Computed values

orthorhombic BaBr2 (Pnma) / vdW-DF2 / volume 37.0 Å³/atom; vs observed: volume 33.90 Å³/atom (diffraction)
orthorhombic Ag$_{8}$S$_{6}$Si / r2SCAN+D3 / volume 19.2 Å³/atom; vs observed: volume 19.59 Å³/atom (diffraction)
hexagonal holmium manganite (P6$_{3}$cm, #185) / revPBE / volume 12.7 Å³/atom; vs observed: volume 12.43 Å³/atom (diffraction)
Dy$_{4}$GaS$_{9}$Sb (Aea2, #41) / HSEsol / volume 21.1 Å³/atom; vs observed: volume 21.73 Å³/atom (293 K, diffraction)
antimony dioxide (Pna2$_{1}$, #33) / LAK / volume 13.5 Å³/atom; vs observed: volume 12.81 Å³/atom (diffraction)
D024 Pd$_{3}$Zr / r²SCAN / volume 16.0 Å³/atom; vs observed: volume 15.74 Å³/atom (diffraction)
orthorhombic perovskite neodymium gallium oxide / GGA-PBE / volume 12.0 Å³/atom; vs observed: volume 11.44 Å³/atom (diffraction)
HoRh (Pm-3m) / revTPSS / volume 19.0 Å³/atom; vs observed: volume 19.26 Å³/atom (diffraction)